Computed values

Calculations on Fe5CoAl3Si3 [Imm2, orthorhombic] with MACE-MPA-0 (machine-learned potential) yield a cell volume per atom of 11 Å³/atom.
With r2SCAN, we obtain for CrNb [Pm-3m] a cell volume per atom of 15 Å³/atom.
Calculations on InGa3AsSb3 [Cm] (at 3 GPa) with HISS+SOC yield a cell volume per atom of 22 Å³/atom.
With PET-OMat-S (machine-learned potential), we obtain for ordered In0.75Ga0.25N [P3m1, trigonal] a cell volume per atom of 15 Å³/atom.
With r2SCAN+rVV10, we obtain for Cr5Cu [Cmmm, orthorhombic] a cell volume per atom of 11 Å³/atom.
With MACE-MPA-0 (machine-learned potential), we obtain for MoB2 (molybdenum diboride) [I41/amd, tetragonal] a cell volume per atom of 9 Å³/atom. Experiment gives MoB2 (P6/mmm) a volume of 8.27 Å³/atom (diffraction).
Calculations on BeHg4Se5 [I-4, tetragonal] with N12 yield a cell volume per atom of 26 Å³/atom.
With SG4, we obtain for La2CdCu [Amm2] a cell volume per atom of 26 Å³/atom.
With rev-vdW-DF2, we obtain for Sn2TiSe6 [C2/m, monoclinic] a cell volume per atom of 25 Å³/atom.
Calculations on Ti3Se5Te [P3m1, trigonal] with BEEF-vdW yield a cell volume per atom of 25 Å³/atom.
With LAK, we obtain for SnCd3Te4 [I-42m] a cell volume per atom of 40 Å³/atom.
Calculations on SrYPt2Zn [F222, orthorhombic] with PBEsol yield a cell volume per atom of 22 Å³/atom.
Calculations on In2Ga2BSb5 [I-4m2, tetragonal] with r2SCAN yield a cell volume per atom of 29 Å³/atom.
Calculations on BaPt3 [R-3m, rhombohedral] with r2SCAN+SOC yield a cell volume per atom of 25 Å³/atom.
Calculations on HfPtS2Se2 [C2/m, monoclinic] with rVV10 yield a cell volume per atom of 23 Å³/atom.
Calculations on Ga (gallium) [Cmcm, orthorhombic] with HSE06 yield a cell volume per atom of 19 Å³/atom. Measurements on Ga (Cmcm) find a volume of 18.68 Å³/atom (257 K, diffraction).